First-principles data

According to r²SCAN+U, orthorhombic Ge7O20V3 [No. 65] (remark: the magnetic order is undecided) has a net moment of 0.10 μB per atom. At the r²SCAN level, orthorhombic AlCsO4Te [No. 33] shows a density of 4.14 g/cm³, an energy above competing phases of 34 meV/atom and a cohesive energy of 4.64 eV/atom. At the r²SCAN level, monoclinic Al2Fe2Ge [No. 12] shows a largest atomic moment of 2.09 μB, a magnetisation of 0.00 T, a size of the spin polarisation at Fermi level of 0.00 % and a lead of parallel spins over the best other order of -44 meV per magnetic atom. At the r²SCAN level, orthorhombic AuEr5Pd2 [No. 63] shows a density of 10.99 g/cm³, an energy above competing phases of 52 meV/atom and a states at Fermi level of 0.76 per eV per atom. According to r²SCAN, monoclinic BCaO6SiY [No. 8] has an energy of formation of -3.29 eV per atom. At the r²SCAN+rVV10 level, orthorhombic GeNi2Se [No. 51] shows a calculated band gap of 0.00 eV. At the HSE level, orthorhombic Ga2HgO4 [No. 62] shows a calculated least direct gap of 3.22 eV and a calculated band gap with spin-orbit coupling of 2.98 eV. At the r²SCAN+rVV10 level, monoclinic MoO6Pb2Pd [No. 11] shows a shear modulus of 21 GPa and a Young's modulus of 53 GPa. According to r²SCAN+rVV10, orthorhombic Cl4Cs2Ge [No. 18] has an energy of formation of -1.75 eV per atom. At the r²SCAN+rVV10 level, tetragonal BiThZr [No. 139] shows a calculated band gap of 0.00 eV. At the HSE level, tetragonal CuNa2S4Sb [No. 82] shows a calculated band gap of 2.11 eV. At the r²SCAN level, a cubic Hf3NRe3(1 1 0) slab [No. 227] shows a surface energy of 2.82 J/m². At the r²SCAN level, rhombohedral C2NbV [No. 166] shows a volume of 10.1 Å³ per atom. At the r²SCAN level, monoclinic Cr11Se18 [No. 10] shows a volume of 22.6 Å³ per atom. According to r²SCAN, monoclinic As16BeCa7Mn16 [No. 6] has an energy of formation of -0.83 eV per atom. At the HSE level, CsCuHfTe3 [Cmcm] shows a calculated least direct gap of 0.32 eV and a calculated band gap with spin-orbit coupling of 0.12 eV. According to r²SCAN, trigonal C6CaLiSiZn [No. 164] has a volume of 12.4 Å³ per atom. At the a learned potential, on slabs that it relaxed and DFT didn't level, andradite (Ca3Fe2O12Si3) shows a mean surface energy of the equilibrium shape, from slabs that a learned potential relaxed and DFT didn't of 1.89 J/m², a share of the equilibrium shape on its main form of face, from slabs that a learned potential relaxed and DFT didn't of 65 %, a flatness of the equilibrium shape, from slabs that a learned potential relaxed and DFT didn't of 1, an elongation of the equilibrium shape, from slabs that a learned potential relaxed and DFT didn't of 1 and a sphericity of the equilibrium shape, from slabs that a learned potential relaxed and DFT didn't of 0.97. According to derived from r²SCAN, and from the RPA on the lowest face (on RPBE's orbitals, with r²SCAN's relaxation), cubic VW [No. 227] has a ratio of shear modulus times atomic spacing to surface energy by the RPA of 4.8. At the r²SCANh level, monoclinic BCuMg14S16 [No. 8] shows a volume of 21.4 Å³ per atom. At the r²SCAN level, monoclinic In2P3S6Zr6 [No. 12] shows a density of 4.61 g/cm³, an energy above competing phases of 17 meV/atom, a cohesive energy of 5.41 eV/atom and a states at Fermi level of 0.30 per eV per atom. At the r²SCAN+rVV10 level, the (10-11) surface of In9Sn7OTe15 [R3m] shows a surface energy of 0.37 J/m². According to DD-RSH-CAM with spin-orbit coupling, GeSi3C4 [P63mc] has a calculated band gap of 3.43 eV. At the HSE level, hexagonal CaO [No. 194] shows a volume of 13.8 Å³ per atom. Experimentally, CaO (Fm-3m) has a volume of 13.97 Å³/atom (293 K, diffraction).